Calculated properties

MACE-MPA-0 (machine-learned potential) run on LuScTa2O8 (P2, monoclinic), +1.5% biaxial strain in the (100) plane finished: volume = 13 Å³ per atom
PET-MAD-S 1.6 (machine-learned potential) run on Cd2Hg4S3Se3 (Cm, monoclinic), -0.8% biaxial strain in the (100) plane finished: volume = 28 Å³ per atom
SevenNet-l3i5 (machine-learned potential) run on Mn3Fe3Pt2Ni4 (P2/m) (remark: doubtful: it relaxed to a cell whose proportions differ from the given one's by over 8%) finished: volume = 12 Å³ per atom
r2SCAN run on Ru2Co3PtAl6 (P4/mmm, tetragonal) finished: volume = 13 Å³ per atom
PBEsol run on Ti4AuAsC2 (P-6m2, hexagonal) finished: volume = 13 Å³ per atom
MACE-MPA-0 (machine-learned potential) run on Sr2HfPtO6 (Fm-3m), at 10 GPa finished: volume = 13 Å³ per atom
r2SCAN+D3(BJ) run on C28H18N2O2 (P21/c), at 3 GPa finished: volume = 8 Å³ per atom; vs measured: C28H18N2O2 (P21/c) at ambient pressure: volume = 9.75 Å³/atom (296 K, diffraction)
SevenNet-0+D3(BJ) (machine-learned potential) run on C5H5N3O (P-1, triclinic) (remark: doubtful: it relaxed to a cell whose proportions differ from the given one's by over 8%) finished: volume = 10 Å³ per atom; vs measured: volume = 9.55 Å³/atom (10 K, diffraction)
rev-vdW-DF2 run on ordered Zr0.5Ti0.5Te2 (P2/m, monoclinic), -1.2% biaxial strain in the (100) plane finished: volume = 28 Å³ per atom
r2SCAN+rVV10 run on SnMgSeTe (P63mc) finished: volume = 31 Å³ per atom
r2SCAN run on Ba2AgAu4Sb3 (P-4m2, tetragonal) finished: volume = 26 Å³ per atom
MACE-MPA-0+D3(BJ) (machine-learned potential) run on ordered In0.625Ga0.375Se0.875S0.125 (P3m1, trigonal), +2.4% biaxial strain in the (0001) plane finished: volume = 29 Å³ per atom